Computed values

[PET-OMat-S (machine-learned potential)] FeNiO2 in Fd-3m (remark: not the ground state): bulk modulus B_0 = 163 GPa
[PBE] ZnHgSeTe in P3m1: bulk modulus B_0 = 42 GPa
[PET-OMAD-S (machine-learned potential)] W₂NbC₃ in Immm: bulk modulus B_0 = 331 GPa
[Stillinger-Weber (force field)] ordered HgS₀.₅Se₀.₅ in P3m1: bulk modulus B_0 = 59 GPa
[PBE+D3(BJ)] BiAsSTe₂ in R3m: bulk modulus B_0 = 41 GPa
[PBE] Cu3Au-type PtCu₃, on the lattice of PtNi3: bulk modulus B_0 = 227 GPa
[SevenNet-0 (machine-learned potential)] ordered Si₁.₅Ge₁.₅N₄ in R3: bulk modulus B_0 = 220 GPa
[PET-OMat-S (machine-learned potential)] MnFe₃Pt₄ in I4/mmm (remark: not the ground state): bulk modulus B_0 = 174 GPa
[PBEsol] ZnSiO3 in R32: bulk modulus B_0 = 231 GPa [experimental value: ZnSiO3 (high-pressure P21/c clinopyroxene): bulk modulus = 68 GPa (K0 of high-pressure phase)]
[r2SCAN] HgTe in F4̄3m: bulk modulus B_0 = 40 GPa [experimental value: bulk modulus = 45.5 GPa]
[PET-MAD-S 1.6 (machine-learned potential)] TaNb₅ in P2/m: bulk modulus B_0 = 110 GPa
[PET-OMat-S (machine-learned potential)] SnHf₂SiO₈ in Imm2: bulk modulus B_0 = 202 GPa
[PBEsol] Cd₃SSeTe in P3m1: bulk modulus B_0 = 49 GPa
[SevenNet-l3i5 (machine-learned potential)] ZrTaN₂ in P6̄: bulk modulus B_0 = 271 GPa
[PET-OMat-S (machine-learned potential)] ThRu₂Ge₂ in I4/mmm: bulk modulus B_0 = 154 GPa
[PBEsol] L12 Pd₃Fe: bulk modulus B_0 = 200 GPa [experimental value: bulk modulus = 188 GPa (atomically ordered cubic (Cu3Au type), single crystal, high-pressure single-crystal neutron diffraction)]